barium beryllium arsenide (BaBe₂As₂) (No. 139) | PBE | atomic volume: 19.9 Å³ per atom
lanthanum platinum arsenide (LaPtAs₂) (No. 62) | r²SCAN | density: 8.99 g/cc | decomposition energy ΔE_d (compound minus competing phases): 237 meV/atom | cohesive energy: 4.83 eV/atom | DOS at the Fermi level: 0.82 per eV per atom
intermetallic RaBaPb (No. 62) | r2SCAN+rVV10 | atomic volume: 46.1 Å³ per atom
intermetallic CaAuSn (No. 62) | r²SCAN | ΔE_f: -0.79 eV/atom
CuHgTeI (Pmma) | HSE06+D3 | calculated bandgap: 2.01 eV
monoclinic Cu2GeS3 (Cc) | r2SCANh | calculated bandgap: 1.17 eV [observed: band gap = 1.59 eV (exciton photoluminescence)]
MgH5AsO6 (P1) | r2SCAN+rVV10 | ΔE_f: -1.47 eV/atom
iron nitride (Fe₁₀N₉) (No. 115) | r²SCAN | atomic volume: 11.0 Å³ per atom
Mn3F7 (P-1) | r2SCAN+U | atomic volume: 12.6 Å³ per atom
lanthanum magnesium nickel oxide (La₂MgNiO₆) (No. 148) | PBE+U | density: 6.46 g/cc
intermetallic LaGdAu (No. 62) | r²SCAN | ΔE_f: -0.61 eV/atom
cesium cobalt chloride (CsCoCl₄) (No. 88) | r2SCAN+U | density: 2.70 g/cc | decomposition energy ΔE_d (compound minus competing phases): 68 meV/atom
intermetallic Li₅Ni₃Ga₄ (No. 164) | r²SCAN | atomic volume: 12.4 Å³ per atom
LuBiSeS₂ (No. 160) | optB86b-vdW | density: 6.85 g/cc | decomposition energy ΔE_d (compound minus competing phases): 47 meV/atom
intermetallic CaTi₂Ga₄ (No. 139) | PBE | atomic volume: 18.1 Å³ per atom
intermetallic ScPt₄Ga (No. 123) | r²SCAN | bulk modulus B: 212 GPa
barium iron titanium oxide (Ba₄Fe₃TiO₁₂) (No. 8) | r2SCANh | maximum magnetic moment on an individual atom: 3.14 μB | volume magnetization μ_0M: 0.00 T
Cs2MgScCl6 (P-6m2) | HSE06 | calculated bandgap: 1.58 eV
intermetallic LaPt₂Be₂ (No. 139) | r²SCAN | density: 10.84 g/cc | decomposition energy ΔE_d (compound minus competing phases): 78 meV/atom | cohesive energy: 5.43 eV/atom | DOS at the Fermi level: 0.45 per eV per atom
Ti(N3)Cl3 (P-1) | r2SCAN+rVV10 | ΔE_f: -0.92 eV/atom
intermetallic RbK₂Pt₄Tl₃ (No. 65) | r²SCAN | atomic volume: 29.2 Å³ per atom
lithium titanium chloride (LiTi₂Cl₆) (No. 146) | r2SCAN+U+rVV10 | ΔE_f: -1.92 eV/atom
lithium barium phosphide (LiBaP) (No. 194) | HSE06 | calculated minimum vertical gap between the valence and conduction bands: 1.68 eV
Ba3Ti2Tc2O11 (P2/m) | r2SCAN+U | magnetic moment per atom: 0.00 μB/atom